Calculations on HfPtS2Se2 (P3m1) with rVV10 (remark: without LO-TO splitting) yield a highest zone-center phonon of 304 cm-1.

Calculations on Ca2LaNbO6 (R3) (under biaxial strain of +2% in the (0001) plane, other dimensions fixed) with r²SCANh yield a computed smallest direct gap of 5.094 eV.

With SevenNet-l3i5 (machine-learned potential), we obtain for Hf2Ti3Rh (R-3m) a lowest optical phonon at the zone centre (negative if imaginary) of 64.54 cm⁻¹.

Calculations on Ba2Pd (I4/mmm) with LAK yield a formation energy of -0.39 eV/atom.

Calculations on MgCdZn2Te4 (I-4) with r2SCAN yield a hole mass (harmonic mean over directions) of 0.278 m_e, a highest zone-centre vibration of the computed cell of 247.9 cm⁻¹ and an energy of mixing from MgZnTe2 and CdZnTe2 in the I-42d structure of 0.311 meV/atom.

Calculations on HgZn2CdSSe3 (Cm) ((001) plane strained biaxially by -1.5%) with Stillinger-Weber (force field) (remark: without LO-TO splitting) yield a highest zone-center phonon of 429 cm-1.

With LDA, we obtain for Cs4AuIBrCl (P2/m) (remark: doubtful: it includes the strain energy of another functional's geometry) an energy of mixing from Cs4AuBr2Cl and Cs4AuI2Cl in the P2/m structure of 1.195 meV/atom.

Calculations on Hf3Ge (Pm-3m) with PBEsol yield a formation energy of -0.32 eV/atom.

Calculations on NbAuAl2 (P4/mmm) with revTPSS yield a formation energy of -0.30 eV/atom.

With HSE06, we obtain for tetragonal molybdenum(IV) oxide (remark: doubtful: the cells may be in different spin or electronic states, so their differences needn't come from the stated change; without LO-TO splitting) a highest zone-center phonon of 587 cm-1. When MoO2 (monoclinic, P21/c) is measured, the highest zone-centre phonon is 740 cm⁻¹ (film, Raman spectroscopy).

With optB88-vdW, we obtain for MnCo (Pm-3m) ((110) plane strained biaxially by +2.4%) a volume of 11.8 Å³/atom.

Calculations on Pd3Si2 (R-3m) ((0001) plane strained biaxially by -2.4%) with HSE06 yield a density of states within about 0.2 eV of the Fermi level of 0.315 states/eV per atom and a mean in-plane stress, positive in tension of -6.770 GPa.

Calculations on LiTlCl2 (Cmcm) ((010) plane strained biaxially by -1.5%) with PBEsol (remark: without LO-TO splitting) yield a highest zone-center phonon of 380 cm-1.

Calculations on GdSnN (P4/nmm) (pressure: 2 GPa) with HSEsol yield a magnetic moment of 2.19 μB/atom.

With PET-OMAD-S (machine-learned potential), we obtain for InAl7N5AsP2 (Pm) (-2% [010] uniaxial strain) (remark: without LO-TO splitting) a highest zone-center phonon of 741 cm-1.

With HSE06, we obtain for NaSbTe2 (P4mm) a formation energy of -0.47 eV/atom.